DFT results

formula; symmetry; system; functional; volume [Å³/atom]; experiment
BaIrRhB2; I-4m2, tetragonal; -; PBEsol; 17.1; -
ordered Hf0.5Zr0.5SeTe; C2/m, monoclinic; -0.8% biaxial strain in the (100) plane; rVV10; 28.8; -
ordered Ga0.75Al0.25P0.5Sb0.5; P3m1, trigonal; +1% uniaxial strain along [11-20]; r2SCAN; 24.7; -
MgSnPAs; I2_12_12_1, orthorhombic; -; r2SCAN; 26.3; -
SiO2; C2221; -; r2SCAN+D4; 14.4; volume 15.08 Å³/atom (diffraction)
Ag3NiCu2Sn2; Amm2, orthorhombic; -; SevenNet-0 (machine-learned potential); 16.7; -
silicon-III; -; -0.8% biaxial strain in the (001) plane; B1WC; 17.7; unstrained Si (Ia-3): volume 18.26 Å³/atom (diffraction)
KMg4Bi3; R-3m, rhombohedral; -; PBEsol+D3; 30.8; -
LiScAlBiO6; R3; -; r2SCAN; 11.0; -
silicon carbide; P-6m2, hexagonal; at 4 GPa; GFN1-xTB (tight binding); 14.0; SiC (R3m) at ambient pressure: volume 10.33 Å³/atom (diffraction)
ordered Zr0.75Ti0.25S2; R-3m, rhombohedral; -; rVV10; 22.8; -
NiCuAl; Cmcm, orthorhombic; -2.4% biaxial strain in the (010) plane; PBEsol; 11.3; -
NiHf; P2_1/m, monoclinic; -; r2SCAN; 16.0; -
germanium dioxide; I4_1/amd, tetragonal; -; PBEsol; 10.5; GeO2 (P42/mnm): volume 9.26 Å³/atom (diffraction)
Na2Cu2ZrSe4; C2/m, monoclinic; -; PBEsol; 20.3; -
θ-MnN; I4/mmm; +2.4% biaxial strain in the (001) plane; HSE06; 9.7; -
Ti2Pt3; C2/m, monoclinic; -; r2SCAN; 15.4; -
ZrNi6Al; P4/mmm; at 16 GPa; TM; 11.0; -
NaHfZrN3; C2/m; -; PBEsol; 12.6; -
PtNiCu6; P4/mmm; -; r2SCAN+rVV10; 11.7; -
rock-salt HfN; Fm-3m; -; PET-MAD-S 1.6 (machine-learned potential); 11.6; volume 11.53 Å³/atom (diffraction)
CsIF; I4/mmm, tetragonal; -; r2SCAN; 34.5; -
tetragonal scheelite bismuth vanadate; -; +1% uniaxial strain along [001]; MACE-MPA-0 (machine-learned potential); 13.2; unstrained BiVO4 (Pbcn): volume 13.51 Å³/atom (diffraction)
Ti3Si2; P4/mbm, tetragonal; -; LDA; 14.5; -
Pb2ScTaO6; P4/mmm; -; PBEsol; 13.3; -
ordered Zn0.25Cd0.5Hg0.25S0.75Se0.25; Pm, monoclinic; -; r2SCAN+SOC; 24.7; -
SrMg2S3; P-3m1, trigonal; -; PET-MAD-S 1.6 (machine-learned potential); 20.7; -
Ag2CdGeS4; I-42m, tetragonal; -1% uniaxial strain along [100]; r2SCAN; 23.0; -
GeSi2; Imma, orthorhombic; -3% biaxial strain in the (001) plane; Tersoff (force field); 20.2; -
α-Al4SiC4; -; +0.75% uniaxial strain along [11-20]; LDA; 10.9; unstrained Al4SiC4 (P63mc): volume 11.20 Å³/atom (298 K, diffraction)
gallium(II) sulfide; Pnnm, orthorhombic; -1% uniaxial strain along [100]; PBEsol; 21.8; unstrained GaS (P63/mmc): volume 21.57 Å³/atom (diffraction)
Ca3Ag2Cu; Cmmm; -; r2SCAN; 24.0; -